crystal; symmetry; functional; cell volume per atom [Å³/atom]; measured
HfZn8; I4/mmm; r2SCAN; 15.0; -
monoclinic Rb3UCl6; P21/c, no. 14; r2SCAN+U; 35.9; -
triclinic C8H19NO8; P-1, no. 2; r2SCAN+rVV10; 7.7; -
LaAu2In4; Pnma; r2SCAN; 23.5; volume 22.74 Å³/atom (293 K, diffraction)
Cu4Zn3; Immm; r2SCAN; 12.3; -
trigonal NaLaEuF6; P3, no. 143; r2SCAN; 14.1; -
monoclinic C12H14N2O6S; C2/c, no. 15; r2SCAN+rVV10; 9.3; -
rhombohedral BiNpCl6; R-3, no. 148; r2SCAN+rVV10; 29.3; -
orthorhombic ScFe5Al7; Imm2, no. 44; r2SCAN; 14.1; -
PaNI; R-3m; r2SCAN+rVV10; 24.3; -
CePdZn; Pnma; r2SCAN; 20.8; -
monoclinic Ag5GaTe6; C2/m, no. 12; r2SCAN+rVV10; 24.5; -